YAlO3 in Pmc2_1, No. 26 by LDA => average volume per atom 10.5 Å³ per atom [experiment: YAlO3 (P63/mmc): volume 12.34 Å³/atom (diffraction)]
BaLaNO in R3m, No. 160 by SCAN+rVV10 => average volume per atom 19.7 Å³ per atom
Si2GeSn in R3m, No. 160, 4 GPa by WC => average volume per atom 22.8 Å³ per atom
Li2O in P4_2/mnm, No. 136, initial structure: P42/mnm by PET-OMat-S (machine-learned potential) => average volume per atom 9.6 Å³ per atom [experiment: Li2O (Fm-3m): volume 8.19 Å³/atom (diffraction)]
rhombohedral Al4C3, +0.75% equibiaxial strain in (11-20) by SCAN+rVV10 => average volume per atom 11.5 Å³ per atom [experiment: unstrained Al4C3 (R-3m): volume 11.42 Å³/atom (diffraction)]
Ga3Al4P7 in I-4m2 by PBEsol => average volume per atom 20.3 Å³ per atom
SnGe12Si3 in P3m1, No. 156, -3% equibiaxial strain in (0001) by HISS => average volume per atom 21.4 Å³ per atom
Hf3PtS7Te in R3m by MS-PBEl => average volume per atom 23.6 Å³ per atom
LaLuZrGa2 in I-4m2, No. 119 by optB88-vdW => average volume per atom 24.7 Å³ per atom
Sc2C in Pnnm by r2SCAN => average volume per atom 17.0 Å³ per atom
MgCdSn2As4 in I-4, No. 82 by PBEsol => average volume per atom 27.7 Å³ per atom
Na2Ga2SeTe3 in C2 by SevenNet-l3i5 (machine-learned potential) => average volume per atom 33.0 Å³ per atom
HfPtPdCu in I-4m2, No. 119, +1.6% equibiaxial strain in (001) by HSE06 => average volume per atom 15.6 Å³ per atom
KBiTi2O6 in P4mm, No. 99 by MACE-MPA-0+D3(BJ) (machine-learned potential) => average volume per atom 12.5 Å³ per atom
Ba2ZrSnO6 in I4/m by LDA => average volume per atom 14.0 Å³ per atom
Ca3Sn2PbS6 in C2/m by HSE06 => average volume per atom 24.3 Å³ per atom
CaMgSi in P4/nmm by PBEsol => average volume per atom 22.8 Å³ per atom [experiment: CaMgSi (Pnma): volume 22.68 Å³/atom (100 K, diffraction)]
CdCuSi in F-43m, No. 216 by r2SCAN => average volume per atom 17.6 Å³ per atom
CdZnSnSe4 in I-4 by r²SCAN+rVV10 => average volume per atom 26.8 Å³ per atom
Ag2ZnSnS4 in I-42m by HSE06 => average volume per atom 23.2 Å³ per atom
RhPdCu6 in P4/mmm, No. 123 by PET-OMat-S (machine-learned potential) => average volume per atom 12.6 Å³ per atom
CsLiPtF6 in P312, No. 149 by SOGGA => average volume per atom 17.6 Å³ per atom
SnGe3Si6 in Imm2, No. 44, +3% equibiaxial strain in (100) by PET-MAD-S 1.6 (machine-learned potential) => average volume per atom 23.2 Å³ per atom
Mg2Rh6C in Fm-3m, No. 225 by SCAN+rVV10 => average volume per atom 13.2 Å³ per atom
Cu2Se in Pn-3m, No. 224 by optB88-vdW => average volume per atom 23.9 Å³ per atom [experiment: Cu2Se (F-43m): volume 16.60 Å³/atom (diffraction)]
delta-WN, +1% equibiaxial strain in (10-10) by PBEsol => average volume per atom 10.2 Å³ per atom [experiment: unstrained WN (P-6m2): volume 10.23 Å³/atom (diffraction)]
Cu2As in P4/nmm, No. 129 by mBEEF => average volume per atom 13.6 Å³ per atom [experiment: volume 14.21 Å³/atom (diffraction)]
β-MoB in Cmcm, -1.6% biaxial strain in the (001) plane by PBEsol => average volume per atom 10.0 Å³ per atom [experiment: unstrained MoB (I41/amd): volume 10.23 Å³/atom (diffraction)]
Pb3GeSn2 in P3m1, No. 156 by PET-OMat-S (machine-learned potential) => average volume per atom 37.9 Å³ per atom
BeCu2SiS4 in I-42m, No. 121, +3% equibiaxial strain in (100) by PBEsol => average volume per atom 16.6 Å³ per atom
VWCN in P3m1, No. 156, [11-20] axis strained uniaxially by +1.6% by vdW-DF-cx => average volume per atom 9.6 Å³ per atom
Sr3STe2 in I4/mmm, No. 139 by PBEsol => average volume per atom 33.0 Å³ per atom